DFT (r2SCAN) predicts that GaCoMn [I4mm] has a cell volume per atom of 12.8 Å^3/atom.

DFT (r2SCAN) predicts that Mg3Se2Te [Imm2] has a cell volume per atom of 28.6 Å^3/atom.

PET-OMAD-S (machine-learned potential) gives PbSn2Ta9 [C2/m] (-1.2% equibiaxial strain in (100)) a cell volume per atom of 18.2 Å^3/atom.

DFT-PBEsol gives Cs2SeCl4Br2 [I4/mmm] (-3% equibiaxial strain in (001)) a cell volume per atom of 30.3 Å^3/atom.

DFT-PBEsol predicts that ScCaSb [I4/mmm] has a cell volume per atom of 26.7 Å^3/atom.

PET-OMAD-S (machine-learned potential) predicts that GaScMgO4 [Imma] has a cell volume per atom of 10.9 Å^3/atom.

DFT (r2SCAN) predicts that CsRb3Au2Bi2 [Pm] has a cell volume per atom of 41.0 Å^3/atom.

revTPSS predicts that InAgZr2 [Cmmm] has a cell volume per atom of 20.4 Å^3/atom.

DFT (LDA) predicts that AlPtTa [F-43m] (-1.2% uniaxial deformation along [110]) has a cell volume per atom of 17.6 Å^3/atom.

SG4 predicts that D022 Ni3Nb (+1% uniaxial deformation along [110]) has a cell volume per atom of 12.0 Å^3/atom. Measurements on unstrained Ni3Nb (I4/mmm) find a volume of 12.14 Å³/atom (diffraction).

DFT (r2SCAN) gives MgK2H3F [Immm] a cell volume per atom of 15.5 Å^3/atom.

PET-OMat-S (machine-learned potential) gives TiPdGe [F-43m] (-0.75% biaxial strain in the (110) plane) a cell volume per atom of 17.5 Å^3/atom. As measured, unstrained TiPdGe (P-62m) has a volume of 15.52 Å³/atom (293 K, diffraction).

DFT-PBEsol gives Ac4Se3SBr4 [I-42m] a cell volume per atom of 32.4 Å^3/atom.

hybrid DFT (HSE06) predicts that Ga2Cd [I41/amd] has a cell volume per atom of 20.7 Å^3/atom.

DFT (r2SCAN) predicts that Sn3HfO8 [Pmmm] has a cell volume per atom of 12.2 Å^3/atom.

DFT (LDA) gives 2H-niobium(IV) selenide (+3% equibiaxial strain in (0001)) a cell volume per atom of 22.2 Å^3/atom. Experiment gives unstrained NbSe2 (P63/mmc) a volume of 21.44 Å³/atom (diffraction).

DFT-PBEsol predicts that Zr3Hf3C [P1] has a cell volume per atom of 20.0 Å^3/atom.

PET-OMAD-S (machine-learned potential) predicts that rocksalt magnesium selenide (under 3 GPa pressure) has a cell volume per atom of 19.4 Å^3/atom.

DFT (r2SCAN) predicts that monoclinic NiP2 [C2/c] has a cell volume per atom of 14.6 Å^3/atom. Experiment gives it a volume of 14.59 Å³/atom (diffraction).

DFT-PBEsol gives K2ZnCdSTe2 [Cm] a cell volume per atom of 30.7 Å^3/atom.

DFT-PBEsol gives ordered Mg0.5Zn0.5S [P-4m2] (-1% equibiaxial strain in (001)) a cell volume per atom of 20.6 Å^3/atom.

HISS gives ZnPd2Ni [Fm-3m] a cell volume per atom of 13.5 Å^3/atom.

PET-OMAD-S+D3(BJ) (machine-learned potential) gives CuAlI4 [I-4] a cell volume per atom of 31.6 Å^3/atom.

DFT-PBEsol predicts that TiZrHf2O8 [Cmmm] has a cell volume per atom of 11.9 Å^3/atom.